## trigonal ordered WS₁.₅Se₀.₅ (P-3m1), P-3m1 ordered phase, 20% dissimilar pairs
rVV10 results
theoretical smallest direct gap: 1.040 eV

## beta-bismuth trifluoride, +2% biaxial strain in (001), no Poisson relaxation
PW91 results
theoretical smallest direct gap: 5.166 eV

## monoclinic indium aluminum nitride (InAl₂N₃) (Cm), -2.4% (010) biaxial strain
PBE0@PBE results
theoretical smallest direct gap: 3.771 eV

## galena (lead sulfide) (Fm-3m), uniaxial [111] strain of +3.6%
DFT-PBE results
theoretical smallest direct gap: 0.485 eV
expt.: unstrained PbS (rocksalt, Fm-3m): smallest direct gap = 0.41 eV (300 K)

## monoclinic TiCl₄ (titanium tetrachloride) (P2/c), fixed HfCl₄ cell
GLLB-SC results
theoretical smallest direct gap: 4.066 eV

## FeTeS (Pmn21), +4.5% shear strain between [001] and [100]
DFT-HSE06 results
theoretical smallest direct gap: 1.401 eV

## tetragonal NiF₂ (nickel fluoride) (P4₂/mnm), fixed MnF₂ cell
DFT-PBE results
theoretical smallest direct gap: 1.500 eV
expt.: unstrained NiF2 (P42/mnm): band gap = 9.0 eV

## monoclinic Al₆AsSb₅ (Pm), uniaxial [100] strain of -3%
HSE06@PBE results
theoretical smallest direct gap: 1.113 eV

## AlB7N8 (P-6m2)
HSE06@PBE results
theoretical smallest direct gap: 4.207 eV

## rhombohedral strontium scandium tin oxide (SrSc₂SnO₆) (R32), under an applied pressure of 8 GPa
GW (G0W0 from PBE) results
theoretical smallest direct gap: 2.487 eV

## hexagonal ordered W₀.₂₅Mo₀.₇₅Te₂ (P-6m2), uniaxial [11-20] strain of -1%
HSE06@PBE results
theoretical smallest direct gap: 1.396 eV

## trigonal hafnium titanium oxide (Hf₂TiO₆) (P-3m1)
GW (G0W0 from PBE) results
theoretical smallest direct gap: 3.538 eV

## monoclinic scandium yttrium aluminum nitride (Sc₂YAl₃N₆) (C2/m)
DFT (LDA) results
theoretical smallest direct gap: 0.734 eV

## In4AlSbPAs5 (Cm)
PBEsol+D3(BJ) results
theoretical smallest direct gap: 0.650 eV

## zinc-blende cadmium sulfide, under an applied pressure of 8 GPa
PBE0 results
theoretical smallest direct gap: 2.859 eV
expt.: CdS (zincblende, F-43m) at ambient pressure: band gap = 2.4 eV (300 K, direct)

## In2Ga2S3Se (P3m1), +1.5% biaxial strain in the (0001) plane, other dimensions held
HSE06@PBE results
theoretical smallest direct gap: 1.336 eV

## hexagonal SSeSn (P6₃mc), +1.6% biaxial strain in (0001), no Poisson relaxation
r2SCAN+D3(BJ) results
theoretical smallest direct gap: 1.235 eV

## ZrSe2 (Pca21)
HSE06@PBE results
theoretical smallest direct gap: 1.759 eV
expt.: ZrSe2 (P-3m1): smallest direct gap = 1.61 eV

## monoclinic GeN₂OSi (P2₁), +2% biaxial strain in (100), no Poisson relaxation
PBE0@PBE results
theoretical smallest direct gap: 5.509 eV

## ordered Cd₀.₅Hg₀.₅Br₂, two-dimensional (2D) nanosheet, uniaxial ΔL/L_0 = +0.8% along the in-plane direction orthogonal to a shortest lattice vector
PBE+D3(BJ) results
theoretical smallest direct gap: 2.127 eV

## tetragonal ordered W₀.₇₅Mo₀.₂₅O₃ (P4)
DFT-PBE results
theoretical smallest direct gap: 0.459 eV

## orthorhombic molybdenum tungsten oxide (MoW₂O₉) (Cmmm), uniaxial [001] strain of +3%
DFT-r2SCAN results
theoretical smallest direct gap: 1.367 eV

## Ge2HfSnO6 (P4/mmm)
HSE06@PBE results
theoretical smallest direct gap: 3.020 eV

## tetragonal rubidium sodium oxide (RbNaO) (P4/nmm)
DFT-r2SCAN results
theoretical smallest direct gap: 1.443 eV

## CdSn2ZnO4 (I4mm)
HSE06@PBE results
theoretical smallest direct gap: 1.509 eV

## tetragonal ordered Mg₀.₅Cd₀.₅PbO₂ (P4mm), under an applied pressure of 6 GPa
HSE06@PBE results
theoretical smallest direct gap: 2.137 eV

## monoclinic Cd₃S₂Se (C2)
PBE+D3(BJ) results
theoretical smallest direct gap: 0.671 eV

## tetragonal ordered Mg₀.₂Zn₀.₈S (I-4m2), fixed CdZn₄S₅ cell
DFT (LDA) results
theoretical smallest direct gap: 2.084 eV

## rhombohedral ordered Ga₁.₅Al₀.₅O₃ (R3)
PBE0@PBE results
theoretical smallest direct gap: 5.528 eV
expt.: Ga1.5Al0.5O3 (alloy, monoclinic beta, C2/m): band gap = 5.15 eV (film, XPS energy loss onset)

## HfGeTi2O8 (P2), +2.4% biaxial strain in the (001) plane
DFT-r2SCAN results
theoretical smallest direct gap: 3.001 eV

## trigonal ordered In₀.₂₅Ga₀.₇₅N (P3m1), uniaxial [0001] strain of -1%
PBE+D4 results
theoretical smallest direct gap: 0.755 eV
expt.: In0.25Ga0.75N (alloy, P63mc): band gap = 2.55 eV (film, 105 nm, 295 K, optical transmission)

## Ca3MgF8 (Cmmm)
HSE06@PBE results
theoretical smallest direct gap: 8.647 eV